{"formula": "tetragonal Ti5NbTe2", "sg": "P-4m2", "xc": "r²SCAN+rVV10", "average volume per atom [Å³ per atom]": 17}
{"formula": "Ba3GaN3", "sg": "P63/m", "xc": "r2SCAN", "average volume per atom [Å³ per atom]": 23}
{"formula": "orthorhombic TlAgS", "sg": "Pbca", "xc": "r2SCAN", "average volume per atom [Å³ per atom]": 24}
{"formula": "triclinic Tl3ReO6", "sg": "P-1", "xc": "r2SCAN", "average volume per atom [Å³ per atom]": 19}
{"formula": "cubic Sc3Ir4In", "sg": "Im-3m", "xc": "r2SCAN", "average volume per atom [Å³ per atom]": 17}
{"formula": "MoO3-II", "sg": "P2_1/m", "xc": "r²SCAN+U", "average volume per atom [Å³ per atom]": 13, "experimental value": "MoO3 (Pnma): volume = 12.69 Å³/atom (diffraction)"}
{"formula": "tetragonal Zr2TiO6", "sg": "P4_2/mnm", "xc": "HSE06", "average volume per atom [Å³ per atom]": 12}
{"formula": "tetragonal TaWSi4", "sg": "P4/mmm", "xc": "r2SCAN", "average volume per atom [Å³ per atom]": 14}
{"formula": "PbFCl-type ZrOS", "xc": "r2SCAN", "average volume per atom [Å³ per atom]": 14, "experimental value": "ZrOS (P213): volume = 15.40 Å³/atom (diffraction)"}
{"formula": "tetragonal CuAl2O4", "sg": "I4_1/amd", "xc": "r²SCAN+U", "average volume per atom [Å³ per atom]": 9, "experimental value": "CuAl2O4 (Fd-3m): volume = 9.40 Å³/atom (diffraction)"}
{"formula": "cubic CaAl3", "sg": "Pm-3m", "xc": "r2SCAN", "average volume per atom [Å³ per atom]": 20}
{"formula": "MnZrF6", "sg": "R-3", "xc": "r²SCAN+U+rVV10", "average volume per atom [Å³ per atom]": 14}
{"formula": "orthorhombic U8NbMo2Tc", "sg": "Pmmm", "xc": "r²SCAN+rVV10", "average volume per atom [Å³ per atom]": 18}
{"formula": "YTe3Se", "sg": "P4/nmm", "xc": "vdW-DF3-opt2", "average volume per atom [Å³ per atom]": 30}
{"formula": "hexagonal Y2O2S", "sg": "P6_3/mmc", "xc": "r2SCAN", "average volume per atom [Å³ per atom]": 17}
{"formula": "BaPb4Te5", "sg": "Immm", "xc": "r2SCAN", "average volume per atom [Å³ per atom]": 37}
{"formula": "BaAg2GeS4", "sg": "I222", "xc": "r2SCAN", "average volume per atom [Å³ per atom]": 24, "experimental value": "BaAg2GeS4 (I-42m): volume = 23.36 Å³/atom (diffraction)"}
{"formula": "orthorhombic KC8", "sg": "Fddd", "xc": "r2SCAN", "average volume per atom [Å³ per atom]": 13}
{"formula": "orthorhombic BiRhSe", "sg": "Pbca", "xc": "r²SCAN+rVV10", "average volume per atom [Å³ per atom]": 21}
{"formula": "orthorhombic BaMn2OTe2", "sg": "Imm2", "xc": "r2SCAN", "average volume per atom [Å³ per atom]": 28}
{"formula": "orthorhombic MgAl2Ti3O10", "sg": "Amm2", "xc": "r2SCAN", "average volume per atom [Å³ per atom]": 11}
{"formula": "triclinic Rb4LiSn8TeI2BrCl16", "sg": "P1", "xc": "HSEsol", "average volume per atom [Å³ per atom]": 32}
{"formula": "hexagonal Mn10Ge3Si3", "sg": "P-62m", "xc": "r2SCAN", "average volume per atom [Å³ per atom]": 13}
{"formula": "orthorhombic Li2Mg4Pd4GeSb3", "sg": "Cmm2", "xc": "r²SCAN+rVV10", "average volume per atom [Å³ per atom]": 18}